Computed values

Q: What does r2SCAN+rVV10 give for LiCuF6 (R-3)?
A: The computed band gap is 1.09 eV.

Q: What does r2SCAN+rVV10 give for Va_Te⁰ in K2Sr14Ge3Te9 (P1)?
A: The change of the net moment by a vacancy is 0.00 μB.

Task: estimate the r2SCAN result for RhCuAs (P4/nmm).
Answer: formation energy -0.17 eV/atom

Q: What does r2SCAN give for MgBeSi2P4 (I-4)?
A: The binding energy of a hydrogen-like donor is 54.1 meV, the orbital radius of a hydrogen-like donor is 13.0 Å and the static permittivity that screens a point charge is 10.2.

Q: What does r2SCAN, against HSE06's band edges give for P_S in Li4Zn3S5 (R3m)?
A: The defect's donor level, below the conduction-band bottom is 2.20 eV, the defect's deepest level, from the nearer band edge is 1.18 eV, the defect's acceptor level, above the valence-band top is 1.18 eV and the defect's classical barrier to capture is 0.95 eV.

Task: estimate the r2SCAN+rVV10 result for Zn3In6P8 (I-4m2).
Answer: density 4.77 g/cm³, energy above competing phases 58 meV/atom, cohesive energy 3.17 eV/atom and states at Fermi level 0.06 per eV per atom

Task: estimate the r2SCAN+U, at the ground state's structure result for Ca2Al2SiO7 (P2_1).
Answer: estimated depth of Ce³⁺'s 5d level below the conduction band 0.82 eV

Task: estimate the HSE06 result for ordered Ga0.75Al0.25N (I-42m).
Answer: computed least direct gap 3.62 eV and computed band gap with spin-orbit coupling 3.61 eV
Experimentally, Ga0.75Al0.25N (alloy) has an optical gap of 4.2 eV (film, nanostructure, 10 K, approximate absorption edge, waveguide layer in GaN quantum dot heterostructure, photoluminescence excitation). Experimentally, Ga0.75Al0.25N (alloy, P63mc) has a band gap of 3.95 eV (film, 106 nm, 300 K, spectroscopic ellipsometry).